DFT results

[PBE] Cu in Fm-3m: bulk modulus = 147 GPa [expt.: bulk modulus = 137.1 GPa (300 K, ultrasonic pulse-echo)]
[rSCAN] Fe₅Ni₂Pt₃ in P4/mmm, tetragonal (remark: doubtful: it includes the strain energy of another functional's geometry): formation enthalpy = -0.2 eV atom⁻¹
[LAK] C₂Ge₂Si₃Ta in Pm, monoclinic (remark: doubtful: it includes the strain energy of another functional's geometry): formation enthalpy = 0.3 eV atom⁻¹
[PBEsol] C₂CdGeRe₆ in P4/mmm, tetragonal: D(E) averaged from about 0.2 eV below to about 0.2 eV above EF = 0.925 states/eV per atom
[PBE] chalcopyrite copper aluminum selenide, under biaxial strain of -1.5% in the (001) plane: E_strain = 2.645 meV/atom, mean in-plane normal stress in the tension-positive convention = -1.185 GPa
[PET-MAD-S 1.6 (machine-learned potential)] AlB2-type niobium diboride: bulk modulus = 198 GPa
[PBE] Zr2MoRh3 in R-3m, -3% biaxial strain in the (0001) plane: length of lattice vector a = 5.184 Å, cell length c = 12.71 Å, crystallographic density Dx = 9.884 g/cm^3, average nearest-neighbor distance ⟨dNN⟩ = 2.735 Å, smallest first-neighbour distance of zirconium = 3.020 Å, maximum first-shell Zr–neighbour separation r_max = 3.230 Å
[PBEsol] Hf₂O₉Sr₃Zr in P4/mmm, tetragonal, under biaxial strain of -3% in the (001) plane: length of lattice vector a = 3.990 Å, cell length c = 12.51 Å, crystallographic density Dx = 7.127 g/cm^3, average nearest-neighbor distance ⟨dNN⟩ = 2.177 Å, smallest first-neighbour distance of oxygen = 1.995 Å, maximum first-shell O–neighbour separation r_max = 2.099 Å